Computed values

| Formula | Method | Volume [A^3/atom] | experimental value |
|---|---|---|---|
| β-cuprous mercuric iodide | GFN1-xTB (tight binding) | 33 | volume = 32.45 Å³/atom (diffraction) |